Computed values

Crystal & Symmetry & System & Functional & Remark & Result & experiment \\
\hline
COTe & R3m & uniaxial [11$\bar{2}$0] strain of +2%, laterally clamped & r²SCAN+D3(BJ) & doubtful & electron effective mass 1.11 electron masses & - \\
monoclinic CaSi$_2$O$_5$ & - & - & r2SCAN & - & volume 10 Å³ per atom & volume = 10.00 Å³/atom (diffraction) \\
ordered Mg$_{0.25}$Cd$_{0.75}$Se & C2/m & uniaxial [100] strain of +3%, laterally clamped & HSE06 & - & calculated smallest direct gap 0.853 eV; energy relative to the unstrained cell 6.257 meV/atom; uniaxial stress, positive in tension 3.210 GPa & - \\
La$_4$AlSbSe$_2$ & P2/m & - & HSE06 & - & density of states within about 0.2 eV of the Fermi level 0.260 states/eV per atom & - \\
LiZrIrSn & F-43m & - & BLYP & - & formation energy -0.7 eV per atom & - \\
Mo$_2$NiAs & P2$_1$/m & - & MACE-MPA-0 (machine-learned potential) & - & shear modulus (Hill average) 32.35 GPa; Young's modulus (Hill average) 92.20 GPa; Poisson's ratio (Hill average) 0.425; longitudinal speed of sound in a polycrystal 5.060 km/s; transverse speed of sound in a polycrystal 1.826 km/s; elastic Debye temperature 256.6 K & - \\
Ir$_3$CuAl$_6$ & P3m1 & (0001) plane strained biaxially by +2%, remaining dimensions unchanged & MACE-MPA-0 (machine-learned potential) & - & energy relative to the unstrained cell 13.32 meV/atom; mean in-plane stress, positive in tension 6.482 GPa & - \\
FePSe & P2$_1$/c & uniaxial [001] strain of +1.5%, laterally clamped & SevenNet-0 (machine-learned potential) & - & energy relative to the unstrained cell 1.727 meV/atom; uniaxial stress, positive in tension 2.531 GPa & - \\
In$_2$Si$_2$O$_7$ & Fd$\bar{3}$m & (001) plane strained biaxially by +2%, remaining dimensions unchanged & MACE-MPA-0+D3(BJ) (machine-learned potential) & - & energy relative to the unstrained cell 13.01 meV/atom; mean in-plane stress, positive in tension 10.23 GPa & - \\
TiNbTe & P4/nmm & - & r²SCAN+D3(BJ) & - & calculated band gap 0.0 eV & - \\
TiCoRhSi & Cmmm & under an applied pressure of 2.5 GPa & PBEsol & - & density of states within about 0.4 eV of the Fermi level 0.648 states/eV per atom & - \\
MgC$_2$ & C2/m & - & DD-PBE0 & - & calculated smallest direct gap 5.369 eV & - \\
CsKIn2F6 & R3 & - & RS-DDH & - & calculated band gap 5.5 eV & - \\
Pt$_2$CoAl$_4$ & P4/mmm & - & PBEsol & - & elastic constant C13 140.5 GPa; elastic constant C33 216.3 GPa; elastic constant C44 79.26 GPa; largest spin moment on one atom 0.992 μB; Poisson's ratio (Hill average) 0.334; longitudinal speed of sound in a polycrystal 5.211 km/s & - \\
EuHgPb & P6$_3$mc & - & PBEsol & - & magnetic moment 2.3 μB per atom & - \\
Ti2ReS3Se3 & Cm & - & rev-vdW-DF2 & doubtful: it includes the strain energy of another functional's geometry & formation energy -1.0 eV per atom & - \\
MgHgGe$_2$P$_4$ & I$\bar{4}$ & uniaxial strain ε = +2.4% along [001] & r2SCAN & - & onset of strong absorption (10 per μm) 2.077 eV; reflectance at 589 nm 41.12 %; refractive index at 589 nm 4.508; extinction coefficient at 589 nm 0.536; refractive index at 193 nm 1.589; extinction coefficient at 193 nm 2.326 & - \\
MnNbGaC & P-6m2 & - & HSEsol & - & calculated band gap 0.0 eV & - \\
MnNb$_4$ & C2/m & - & PBEsol & - & lowest optical phonon at the zone centre (negative if imaginary) 112.1 cm⁻¹ & - \\
LaIrFeB2 & I-4m2 & - & MACE-MPA-0 (machine-learned potential) & - & volume 15 Å³ per atom & - \\
ordered Si$_{1.5}$Ge$_{0.5}$C & Cm & biaxial ε$_∥$ = -0.75%, (001) plane & PBEsol & - & calculated band gap 0.0 eV & - \\
MgSc$_2$N & P6$_3$/mmc & (0001) plane strained biaxially by +3%, remaining dimensions unchanged & vdW-DF & - & calculated band gap 0.0 eV & - \\
Ag$_3$BiO$_4$ & Amm2 & - & MACE-MPA-0 (machine-learned potential) & - & highest zone-centre vibration of the computed cell 422.5 cm⁻¹; energy relative to the I-42m order 38.09 meV/atom & - \\
A15 Cr$_3$Ge & - & uniaxial strain ε = -1% along [111] & PBEsol+DMFT & - & calculated band gap 0.0 eV & unstrained Cr3Ge (A15, Pm-3n): band gap = 0 eV (a metal, no gap) \\